First-principles data

* Mg₃SnO (Pm3̄m): TPSS average volume per atom 16.8 A^3/atom
* Sc₈Zr₂ZnHg (I4/mmm): DFT-LDA average volume per atom 21.0 A^3/atom
* Ba₂ZnSeO₆ (Fm3̄m), (001) plane strained biaxially by -1.2%: B1WC average volume per atom 12.2 A^3/atom
* AsVO₄ (I4₁/amd): DFT (PBEsol) average volume per atom 11.8 A^3/atom
* BaGeP (P6̄m2): r2SCAN meta-GGA average volume per atom 27.1 A^3/atom
* PbGeO₄ (P2₁/c): MACE-MPA-0 (machine-learned potential) average volume per atom 11.1 A^3/atom
* BaSrHf₂O₆ (R3), at 5 gigapascals: CHGNet 0.3.0 (machine-learned potential) average volume per atom 15.0 A^3/atom
* Y3Cu2PdIn3 (P-62m): DFT (PBEsol) average volume per atom 20.7 A^3/atom
* BiSbO4 (I41/a): PET-OMat-S+D3(BJ) (machine-learned potential) average volume per atom 13.7 A^3/atom [experiment: BiSbO4 (C2/c): volume 12.86 Å³/atom (293 K, diffraction)]
* InGa₂Al₂Sb₅ (I4̄m2): DFT (PBEsol) average volume per atom 30.0 A^3/atom
* CuZn₂Al (I4̄m2): HSE06 hybrid DFT average volume per atom 14.3 A^3/atom
* CdBe3Se3Te (R3m): HSE06 hybrid DFT average volume per atom 21.1 A^3/atom